crystal, symmetry, system, expt., theory, remark, result
HfTaSe, #129, "two-dimensional structure, 1L", -, HSE03, doubtful, density of states within about 0.2 eV of the Fermi energy 0.540 states/eV per atom
CdZn5Se4TeS, #143, -, -, SOGGA11-X, -, computed bandgap energy 4.15 eV
NaCl-type GaN, -, "aluminum on the gallium site (AlGa), doped with 6.25% aluminum", undoped GaN (P63mc): band gap = 3.3 eV (298 K), r²SCAN, -, computed largest gap near EF 1.243 eV; computed E_gap (HOMO-LUMO) 1.243 eV
CsRbHgTe, F-43m, "neutral Rb vacancy, 32-atom cell, from the pure elements", -, HSE, doubtful: it includes the strain energy of another functional's geometry, formation energy 2.38 eV
Mg2AuZn3, #166, -, -, DFT-LDA, doubtful: it includes the strain energy of another functional's geometry, formation energy from the elements -0.29 eV per atom
Cu3Au-type PtNi3, -, "iron on the nickel site (FeNi), 1 out of 24", -, SevenNet-l3i5 (machine-learned potential), -, ΔE_sub -0.20 eV
Ba4CaInAl5, #187, "mercury on the aluminum site (HgAl) (4-fold site), 1 out of 20", -, HSE, -, ΔE_sub -0.11 eV
Cs3IrH6, #225, -, -, GGA-PBEsol, -, lowest optical phonon frequency at Γ (imaginary shown as negative) 61.93 cm^-1
GaBNP(11-20) surface, #156, thickness t = 6.4 Å, -, GGA-PBEsol, -, electron affinity 3.84 eV
CaRhBi2(101) surface, #129, thickness t = 8.2 Å, -, HSE, -, WF 4.05 eV
Sb2AsS2, #12, "two-dimensional structure, 3 layers thick", -, rVV10, -, energy of cleavage 0.61 J/m^2
Ba2Bi2O7, Imma, "Rb substituting for Ba (site 2 of 2), 1 in 8", -, r²SCAN, -, ΔE_sub 5.00 eV
Mg3MoN3, #63, -, -, r2SCAN+SOC, doubtful: it includes the strain energy of another functional's geometry, formation energy from the elements -0.73 eV per atom
YGa, Cmcm, -, volume = 23.79 Å³/atom (diffraction), SCAN+rVV10, -, atomic volume 23.4 Å³ per atom
CsGdS2, #166, "rubidium on the cesium site (RbCs), 1 out of 7", -, GGA-PBEsol, -, net spin magnetic moment per cell 49 Bohr magnetons; largest atomic spin magnetic moment 6.927 Bohr magnetons
GeBi2Te4, R-3m, "Nb substituting for Bi, 1 in 8", undoped GeBi2Te4 (R-3m): band gap = 0.23 eV, HSE, -, computed largest gap near EF 0.697 eV; computed E_gap (HOMO-LUMO) 0.697 eV; net spin magnetic moment per cell 2 Bohr magnetons; largest atomic spin magnetic moment 1.435 Bohr magnetons